Calculated properties

Task: estimate the vdW-DF3-opt1 result for a (010)-oriented W7Ag surface (space group Cmmm) (d_slab = 8.9 Å).
Answer: computed band gap 0.00 eV

Q: What does GGA-PBEsol give for a (100)-oriented PdSeI2 surface (space group P-1) (d_slab = 12.3 Å)?
A: The computed band gap is 0.22 eV.

Q: What does HSE give for FrLi2AgS2 (space group C2/m)?
A: The computed band gap is 3.44 eV.

Task: estimate the HSE result for wolframite-type InNbO4.
Answer: computed band gap 4.81 eV

Q: What does HISS give for Cs2PbCl2Br2 (space group I4/mmm)?
A: The computed band gap is 3.61 eV.

Q: What does HSE give for a (010)-oriented CaPtAl surface (space group Pbcm) (d_slab = 7.5 Å)?
A: The computed band gap is 0.00 eV.

Task: estimate the r²SCAN result for an isolated sheet of NbTe2 (space group P-6m2) (2-layer).
Answer: computed band gap 0.00 eV
As measured, bulk NbTe2 (C2/m) has a band gap of 0 eV (a metal, no gap).

Task: estimate the HSE12s result for a (11-20)-oriented RbLiPdF6 surface (space group P312) (d_slab = 7.9 Å).
Answer: computed band gap 1.01 eV

Task: estimate the HSE12s result for the (001) surface of Li2O (space group Pnma) (14.6 Å film).
Answer: computed band gap 4.06 eV
Measurements on bulk Li2O (Fm-3m) find a band gap of 8.0 eV.

Task: estimate the r²SCAN result for Ti2SiO6 (space group Cc).
Answer: computed band gap 4.17 eV

Task: estimate the GGA-PBEsol result for the (110) surface of Ta2W2VC5 (space group I4/mmm) (4.4 Å film).
Answer: computed band gap 0.00 eV

Task: estimate the HSE result for a (100)-oriented CoCuAl surface (space group P21/m) (d_slab = 7.7 Å).
Answer: computed band gap 0.00 eV

Q: What does AM05 give for Sc2MnCo2Al (space group C2/m)?
A: The computed band gap is 0.00 eV.

Q: What does TASK give for WSTe (space group Pmma)?
A: The computed band gap is 1.15 eV.

Task: estimate the HSE06@PBE result for a (010)-oriented ordered Ga0.5Al0.5N surface (space group Cm) (d_slab = 6.3 Å).
Answer: computed band gap 3.57 eV

Task: estimate the HSE result for the (101) surface of Ca4PtAu (space group P4/mmm) (4.0 Å film).
Answer: computed band gap 0.00 eV

Task: estimate the r²SCAN result for the (001) surface of LiCaAs (space group Pnma) (7.8 Å film).
Answer: computed band gap 1.06 eV

Q: What does HSE give for Sc4PtCu2Al (space group R-3m)?
A: The computed band gap is 0.00 eV.

Task: estimate the HSEsol result for CrB-type TiB.
Answer: computed band gap 0.00 eV
When TiB (Pnma) is measured, the band gap is 0 eV (a metal, no gap).

Task: estimate the HSE result for a (001)-oriented TiAs surface (space group P213) (d_slab = 12.5 Å).
Answer: computed band gap 0.00 eV
When bulk TiAs (P63/mmc) is measured, the band gap is 0 eV (metallic, no gap).

Task: estimate the HSE result for a (11-20)-oriented CaNbB4 surface (space group P6/mmm) (d_slab = 6.2 Å).
Answer: computed band gap 0.00 eV

Q: What does HSE give for Na2ThP2 (space group P-3m1)?
A: The computed band gap is 1.97 eV.

Task: estimate the HSE result for a (100)-oriented SrZn2Ge2 surface (space group P4/nmm) (d_slab = 4.3 Å).
Answer: computed band gap 0.00 eV
In the lab, bulk SrZn2Ge2 (I4/mmm) shows a band gap of 0 eV (metallic, no gap).

Q: What does HSEsol give for the (110) surface of In2AsSb (space group Pmc21) (15.4 Å film)?
A: The computed band gap is 0.86 eV.
As measured, InAs0.50Sb0.50 (alloy, zinc blende, F-43m) has a band gap of 0.11 eV (film, 5 K, magneto-infrared transmission).

Task: estimate the rMS-RPBEl result for Au2HgGeS4 (space group Pmn21).
Answer: computed band gap 1.00 eV

Q: What does r2SCAN+rVV10 give for Mo4Cr (space group I4/m)?
A: The computed band gap is 0.00 eV.

Task: estimate the DD-r2SCANH result for Ba3HfTiMnO9 (space group P3m1).
Answer: computed band gap 3.37 eV

Task: estimate the r²SCAN result for a sheet of Sn3Se4 (space group R-3m) (2 layers).
Answer: computed band gap 0.00 eV

Task: estimate the DD-RSH-CAM result for CaBiSbO6 (space group P312).
Answer: computed band gap 4.77 eV

Task: estimate the HSE result for Fe3Co2Ni (space group P3m1) (remark: not the ground state).
Answer: computed band gap 0.00 eV

Task: estimate the GGA-PBEsol result for PtPd5GeSi2 (space group Amm2).
Answer: computed band gap 0.00 eV

Task: estimate the r²SCAN result for a (10-10)-oriented slab of Ti6CuTe2 (slab thickness of about 12 Å, indexed in the ordered cell, Ti atoms nearest the surface replaced with V).
Answer: computed band gap 0.00 eV